Computed values

[hybrid DFT (HSE06)] ZnBeS2 in Pna21: calculated bandgap = 4.67 eV
[DFT (r2SCAN)] Sc3As2Te in I4/mmm: calculated bandgap = 0.00 eV
[DFT (r2SCAN)] Sc3ZrC2SbHF in P63mc: calculated bandgap = 0.00 eV
[DFT (PBEsol)] Ti7N8 in P-43m: calculated bandgap = 0.00 eV
[r2SCAN+rVV10] Li3Lu3Pd4Te14 in P3m1: calculated bandgap = 0.00 eV
[G0W0 with spin-orbit coupling] Y5TaWO12 in C2: calculated bandgap = 2.80 eV
[an optimally tuned hybrid with spin-orbit coupling] Zn5S3F4 in C2221: calculated bandgap = 4.62 eV
[hybrid DFT (HSE06)] Cd2TeSe in R3m: calculated bandgap = 1.06 eV
[hybrid DFT (HSE06)] Ag2GeS3 in Pnnm: calculated bandgap = 2.04 eV; vs expt.: Ag2GeS3 (Cmc21): band gap = 2.04 eV (powder, UV-vis diffuse reflectance)
[DFT (r2SCAN)] Na3Be2ZnP3 in P-62m: calculated bandgap = 0.96 eV
[hybrid DFT (HSE06)] Au2MoO4 in I41/amd: calculated bandgap = 3.52 eV
[DFT (r2SCAN)] YRe4Si2 in P42/mnm, spin-restricted: calculated bandgap = 0.00 eV
[hybrid DFT (HSE06)] Cs4Co2W2N7 in P-1: calculated bandgap = 1.43 eV
[an optimally tuned hybrid with spin-orbit coupling] K15In7Ir8O30 in P-1: calculated bandgap = 2.99 eV
[r2SCAN+rVV10] Sr3AlN3 in P21/c: calculated bandgap = 2.36 eV
[r2SCAN+rVV10] Sc4TeSe5 in Fdd2: calculated bandgap = 0.67 eV
[HSE06+D3] Hg2SO3F4 in P21/c: calculated bandgap = 3.19 eV
[DD-r2SCANH with spin-orbit coupling] Sr2SnGeS4 in Cm: calculated bandgap = 1.68 eV
[hybrid DFT (HSE06)] Sc4Cr5Re2O28 in P1: calculated bandgap = 3.65 eV
[DD-RSH-CAM with spin-orbit coupling] Sr4GeTe2 in I-42d: calculated bandgap = 1.55 eV
[DFT (r2SCAN)] Hg3WO5 in P3: calculated bandgap = 1.95 eV
[DFT (r2SCAN)] Mn2Ti3SnO12 in P-421m: calculated bandgap = 1.24 eV
[hybrid DFT (HSE06)] CsLaTh2O6 in P63/mmc: calculated bandgap = 4.42 eV
[DFT (r2SCAN)] NiPtSn in P63/mmc: calculated bandgap = 0.00 eV